monoclinic Ga5AlP5As (space group Cm), -1% biaxial strain in the (001) plane | DFT-LDA | mean atomic volume 20.0 Å³/atom
trigonal Y3Sc2InAs6 (space group P3m1) | DFT (PBEsol) | mean atomic volume 22.3 Å³/atom
Pt (space group Fm-3m) | vdW-DF-C09 | mean atomic volume 15.1 Å³/atom; vs observed: volume = 15.08 Å³/atom (diffraction)
wurtzite zinc(II) sulfide (space group P63mc) | r²SCAN+D3(BJ) | mean atomic volume 19.2 Å³/atom; vs observed: volume = 19.81 Å³/atom (diffraction)
Al4PAs3 (space group Amm2), +2.25% biaxial strain in the (001) plane | DFT (PBEsol) | mean atomic volume 22.7 Å³/atom
tetragonal hafnium dioxide (HfO2) (space group P42/nmc), -1.5% uniaxial strain along [001] | DFT-LDA | mean atomic volume 10.5 Å³/atom; vs observed: unstrained HfO2 (P21/c): volume = 11.53 Å³/atom (diffraction)
hexagonal Ru5Rh (space group P-6m2) | DFT-LDA | mean atomic volume 13.2 Å³/atom
hexagonal Lu2SSe2 (space group P-6m2) | MACE-MPA-0 (machine-learned potential) | mean atomic volume 28.5 Å³/atom
orthorhombic CsFeS2 (space group Immm), +0.5% uniaxial strain along [010] | r2SCAN meta-GGA | mean atomic volume 29.7 Å³/atom; vs observed: unstrained CsFeS2 (Immm): volume = 28.79 Å³/atom (diffraction)
tetragonal BaCaW2S6 (space group P4/mmm) | DFT (PBEsol) | mean atomic volume 20.9 Å³/atom
rhombohedral Mg2TiSnO6 (space group R3), -2.4% biaxial strain in the (10-10) plane | DFT (PBEsol) | mean atomic volume 10.5 Å³/atom
rhombohedral potassium lutetium sulfide (KLuS2) (space group R-3m), +1.5% biaxial strain in the (10-10) plane | PBEsol+D3(BJ) | mean atomic volume 23.4 Å³/atom; vs observed: unstrained KLuS2 (R-3m): volume = 24.61 Å³/atom (301 K, diffraction)